crystal, space group, system, theory, remark, result, measured
TiTa4Mn5, P4/mmm, -, GGA-PBEsol, -, ΔE_f -0.29 eV per atom, -
Ti2Au4Cd3, No. 164, -, r²SCAN, -, ΔE_f -0.25 eV per atom, -
RbUO3Cl, No. 11, +3% uniaxial strain along [100], r²SCAN, -, cell length a 7.624 Å; length of lattice vector b 4.104 Å; density ρ 5.224 g/cm^3; average nearest-neighbor distance 2.259 Å; shortest Rb nearest-neighbour distance 2.912 Å; longest Rb–neighbour distance in the first coordination sphere 3.704 Å, "RbUO3Cl (P21/m): a = 7.36, b = 4.113, c = 8.556 Å (single crystal, 296 K, single-crystal X-ray diffraction, on the paper's own axes)"
Sn3Ge12C, No. 156, -, SCAN+rVV10, -, average volume per atom 23.4 A^3/atom, -
Sn4Zn3PbSe2Te6, No. 6, -, PET-OMAD-S (machine-learned potential), -, ΔE_f -0.28 eV per atom, -
Ag3CuBr8, No. 166, -, r²SCAN, -, electronic DOS in a window of about ±0.4 eV centered on the Fermi energy 0.875 states/eV per atom, -
CuC2N3, No. 63, -, DFT-LDA, -, average volume per atom 11.4 A^3/atom, -
CH6BF4N3, No. 160, -, HISS, -, effective mass of electrons 2.01 m_e, -
BaTiO3, No. 38, -, MS2, doubtful, average volume per atom 12.7 A^3/atom, volume 12.87 Å³/atom (diffraction)
Nb2NiBi, No. 11, -, HSEsol+SOC, -, computed band gap 0.00 eV, -
CuSnSb, No. 216, -, PET-OMAD-S (machine-learned potential), -, longitudinal wave speed c_L in a polycrystal 3.333 km/s; polycrystalline transverse sound velocity 1.040 km/s; θ_D from elastic constants 124.9 K, -
Be2Zn3S3Te2, No. 160, -, PET-OMat-S+D3(BJ) (machine-learned potential), -, average volume per atom 20.4 A^3/atom, -
Nb2MoWS6Se2, No. 1, -, HSE06+D3(BJ), doubtful, computed band gap 0.31 eV, -
MnAl2Ge, Cmcm, +3% biaxial strain in the (010) plane, GGA-PBEsol, -, total magnetic moment per atom 0.00 μ_B/atom, -
FeSbO4, No. 109, -, r²SCAN, -, average volume per atom 11.0 A^3/atom, -
moissanite-6H (SiC), -, -, B3PW91, -, computed band gap 3.42 eV, "band gap 3.02 eV (6H, low temperature)"
Ba5Hf4Se13, No. 139, -, r²SCAN, -, ΔE_f -1.92 eV per atom, -
MnHgI2, No. 12, -, GGA-PBEsol, -, total magnetic moment per atom 0.00 μ_B/atom, -
Bi2O2ClBr, -, "atomically thin sheet, +1% biaxial strain in its plane", SevenNet-l3i5+D3(BJ) (machine-learned potential), -, frequency of the lowest Γ-point optical mode (negative values denote imaginary frequencies) 58.33 1/cm, -
BaSr2Mg3O6, No. 5, +1.5% shear strain between [100] and [010], PET-OMat-S+D3(BJ) (machine-learned potential), -, E_strain 0.417 meV atom⁻¹; shear stress 0.584 GPa, -
WMo5N3, No. 156, +1% biaxial strain in the (0001) plane, r2SCAN+SOC, -, "electronic DOS in a window of about ±0.2 eV centered on the Fermi energy 0.542 states/eV per atom; E_strain 4.138 meV atom⁻¹; average in-plane normal stress (+ tensile, − compressive) 5.497 GPa", -
SnGeTe3, No. 14, -, rev-vdW-DF2, -, ΔE_f -0.10 eV per atom, -
InNbF8, No. 38, -, r2SCAN+rVV10, -, computed min. direct gap 4.502 eV, -
Co5Ni3Fe2, No. 38, -, HSE, -, total magnetic moment per atom 1.77 μ_B/atom, -